Calculated properties

## In7 Mg2 (space group No. 162)
HISS results
calculated energy band gap: 0.0 eV

## YCo2BGe, (100) film, about 7 Å thick (on the ordered crystal's own axes), with Ni for the outermost Co
hybrid DFT (HSE06) results
calculated energy band gap: 0.0 eV

## Nb4O5 (space group P42/nmc)
DFT (PBEsol) results
calculated energy band gap: 0.0 eV

## BiVO₄ (bismuth orthovanadate) (space group No. 5)
hybrid DFT (HSE06) results
calculated energy band gap: 4.3 eV

## LiCNS (space group Pnma), (010) surface, 9.1 Å film
N12-SX results
calculated energy band gap: 5.2 eV

## YAgTe2 (space group P-3m1)
hybrid DFT (HSE06) results
calculated energy band gap: 1.2 eV

## S1 Sc2 Te2 (space group No. 8), two-dimensional structure, 2 layers
hybrid DFT (HSE06) results
calculated energy band gap: 0.7 eV

## Cd1 O6 Sr2 Te1 (space group No. 12)
hybrid DFT (HSE06) results
calculated energy band gap: 3.5 eV
measured: Cd1 O6 Sr2 Te1 (P21/c): band gap 3.8 eV (powder, diffuse reflectance)

## SrSnS3 (space group R-3), (11-20) surface, 6.8 Å film
HSEsol results
calculated energy band gap: 2.1 eV

## TaGaOBr2Cl2 (space group P1)
rev-vdW-DF2 results
calculated energy band gap: 1.5 eV

## TaB₂ (tantalum diboride) (space group No. 141), (100) face, 7.9 Å film
DFT (r2SCAN) results
calculated energy band gap: 0.0 eV
measured: bulk TaB2 (phase not stated): band gap 0 eV (metallic, no gap)

## Cu2 Nb1(101̄1) (space group No. 191), 10.5 Å film
hybrid DFT (HSE06) results
calculated energy band gap: 0.0 eV

## Pd1 Ta5(110) (space group No. 123), 9.3 Å film
DFT (PBEsol) results
calculated energy band gap: 0.0 eV

## In1 Pd1 Pt1 Zr1 (space group No. 216)
DFT (PBEsol) results
calculated energy band gap: 0.0 eV

## Al4 As1 P2 Sb1(112̄0) (space group No. 156), 10.0 Å film
BEEF-vdW results
calculated energy band gap: 1.2 eV

## Sc₂Te₃ (scandium sesquitelluride) (space group No. 167)
optPBE-vdW results
calculated energy band gap: 0.4 eV

## Ag1 Sc1 Se2(001) (space group No. 19), 6.5 Å film
HSE12s results
calculated energy band gap: 2.9 eV

## Br6 Hf1 Li2 (space group No. 162), two-dimensional structure, 1 layer
r2SCAN+rVV10 results
calculated energy band gap: 3.8 eV

## Ag3 Ba1 Y2(110) (space group No. 123), 10.5 Å film
hybrid DFT (HSE06) results
calculated energy band gap: 0.0 eV

## Ge2SeTe (space group R3m), sheet, 2 layers
MGGAC results
calculated energy band gap: 0.0 eV

## Sc3AsTe (space group P21/m), (100) surface, 12.8 Å film
DFT (r2SCAN) results
calculated energy band gap: 0.0 eV

## Cu1 Mg1 P1(112̄0) (space group No. 186), 3.9 Å film
HSE12s results
calculated energy band gap: 0.9 eV

## Mg6Ir2Ag (space group P-3m1), (11-20) surface, 6.8 Å film
DFT (r2SCAN) results
calculated energy band gap: 0.0 eV

## Al2 Ga2 Mg1 O8 Zn1 (space group No. 44)
r2SCAN+rVV10 results
calculated energy band gap: 4.2 eV